{"compound": "ZnTiMoO6", "space_group": "P21212, no. 18", "method": "r²SCANh", "electronic permittivity": 5.21, "lowest optical vibration at Γ [cm⁻¹]": 69, "highest vibration at Γ, with the longitudinal shift [cm⁻¹]": 947}
{"compound": "Hg2SnSiP4", "space_group": "I-4, no. 82", "method": "r²SCANh", "electronic permittivity": 11.84, "lowest optical vibration at Γ [cm⁻¹]": 41, "highest vibration at Γ, with the longitudinal shift [cm⁻¹]": 474}
{"compound": "Hg6Cd2ZrTi7O24", "space_group": "R3, no. 146", "method": "r²SCANh", "electronic permittivity": 6.00, "lowest optical vibration at Γ [cm⁻¹]": -28, "highest vibration at Γ, with the longitudinal shift [cm⁻¹]": 838}
{"compound": "Bi2FeGaO6", "space_group": "Pc", "method": "HSE06, on the structure from r²SCAN+U", "electronic permittivity": 5.74}
{"compound": "LiVO3", "space_group": "P21/c, no. 14", "method": "r2SCAN meta-GGA", "electronic permittivity": 3.59, "lowest optical vibration at Γ [cm⁻¹]": 52, "highest vibration at Γ, with the longitudinal shift [cm⁻¹]": 1040, "mean frequency of the polar vibrations [cm⁻¹]": 207}
{"compound": "LiNb3O5F6", "space_group": "C2/c, no. 15", "method": "r²SCANh", "electronic permittivity": 3.36, "lowest optical vibration at Γ [cm⁻¹]": 35, "highest vibration at Γ, with the longitudinal shift [cm⁻¹]": 944}
{"compound": "Cs2HfWB2O9", "space_group": "Pna21, no. 33", "method": "r2SCAN meta-GGA", "electronic permittivity": 2.69, "lowest optical vibration at Γ [cm⁻¹]": -10, "highest vibration at Γ, with the longitudinal shift [cm⁻¹]": 1469}
{"compound": "NaLi3Be2F8", "space_group": "Pmma, no. 51", "method": "r2SCAN meta-GGA", "electronic permittivity": 1.87, "lowest optical vibration [cm⁻¹]": 57, "highest vibration at Γ, with the longitudinal shift [cm⁻¹]": 958, "polar coupling factor 1/ε∞ − 1/ε0": 0.399}
{"compound": "LiInTe2", "space_group": "P-4m2, no. 115", "method": "r2SCAN meta-GGA", "electronic permittivity": 6.63}
{"compound": "As2O3", "space_group": "P21, no. 4", "method": "r2SCAN meta-GGA", "electronic permittivity": 3.65}
{"compound": "Hf7SnO16", "space_group": "I-4m2, no. 119", "method": "GGA-PBEsol", "electronic permittivity": 5.19, "lowest optical vibration at Γ [cm⁻¹]": 81, "highest vibration at Γ, with the longitudinal shift [cm⁻¹]": 725, "mean frequency of the polar vibrations [cm⁻¹]": 114}
{"compound": "CaGeN2", "space_group": "Pna21", "method": "r2SCAN meta-GGA", "electronic permittivity": 5.06, "lowest optical vibration at Γ [cm⁻¹]": 115, "highest vibration at Γ, with the longitudinal shift [cm⁻¹]": 824}
{"compound": "AgPa3N4S2", "space_group": "I-4m2, no. 119", "method": "HSE06 hybrid DFT", "electronic permittivity": 9.05, "lowest optical vibration at Γ [cm⁻¹]": 47, "highest vibration at Γ, with the longitudinal shift [cm⁻¹]": 707}
{"compound": "Li2C6H2O4·2H2O", "space_group": "C2/m, no. 12", "method": "r2SCAN meta-GGA", "electronic permittivity": 3.08, "lowest optical vibration at Γ [cm⁻¹]": 81, "highest vibration at Γ, with the longitudinal shift [cm⁻¹]": 3581, "lowest polar vibration [cm⁻¹]": 88, "static birefringence": 0.27}
{"compound": "wurtzite ZnO", "space_group": "P63mc", "method": "r2SCAN meta-GGA", "electronic permittivity": 4.37, "lowest optical vibration at Γ [cm⁻¹]": 92, "highest vibration at Γ, with the longitudinal shift [cm⁻¹]": 566, "experiment": "electronic permittivity 3.75 (wurtzite)"}
{"compound": "TiSnF6", "space_group": "P1, no. 1", "method": "r2SCAN meta-GGA", "electronic permittivity": 2.94, "lowest optical vibration at Γ [cm⁻¹]": 29, "highest vibration at Γ, with the longitudinal shift [cm⁻¹]": 722, "mean frequency of the polar vibrations [cm⁻¹]": 42}
{"compound": "Al7BN8", "space_group": "P3m1", "method": "r2SCAN meta-GGA", "electronic permittivity": 4.33, "lowest optical vibration at Γ [cm⁻¹]": 228, "highest vibration at Γ, with the longitudinal shift [cm⁻¹]": 961}
{"compound": "WMoS8", "space_group": "P1", "method": "r2SCAN meta-GGA", "electronic permittivity": 7.72}
{"compound": "monoclinic WO3", "space_group": "P21/c", "method": "r2SCAN meta-GGA", "electronic permittivity": 5.32, "lowest optical vibration at Γ [cm⁻¹]": 36, "highest vibration at Γ, with the longitudinal shift [cm⁻¹]": 1075, "static birefringence": 11.74, "lowest polar vibration [cm⁻¹]": 66, "experiment": "electronic permittivity 5 (300 K)"}
{"compound": "LiGaTiGeO6", "space_group": "Cm", "method": "r2SCAN meta-GGA", "electronic permittivity": 4.32, "lowest optical vibration at Γ [cm⁻¹]": 110, "highest vibration at Γ, with the longitudinal shift [cm⁻¹]": 850, "lowest polar vibration [cm⁻¹]": 110, "static birefringence": 1.80}
{"compound": "rutile TiO2", "space_group": "P42/mnm", "method": "HSE06 hybrid DFT", "electronic permittivity": 6.01, "lowest optical vibration at Γ [cm⁻¹]": 74, "highest vibration at Γ, with the longitudinal shift [cm⁻¹]": 828, "experiment": "electronic permittivity 6.34 (average over crystal directions)"}
{"compound": "Na4Ca(CN2)3", "space_group": "Im-3m, no. 229", "method": "r2SCAN meta-GGA", "electronic permittivity": 3.02, "lowest optical vibration [cm⁻¹]": 109, "highest vibration at Γ, with the longitudinal shift [cm⁻¹]": 2133, "polar coupling factor 1/ε∞ − 1/ε0": 0.210}
{"compound": "LaO(O2)", "space_group": "Cmcm, no. 63", "method": "PBEsol, on the structure from r²SCAN+rVV10", "electronic permittivity": 8.75}
{"compound": "LaRhWO6", "space_group": "C2/m, no. 12", "method": "r²SCAN+U", "electronic permittivity": 6.60, "lowest optical vibration at Γ [cm⁻¹]": 48, "highest vibration at Γ, with the longitudinal shift [cm⁻¹]": 991}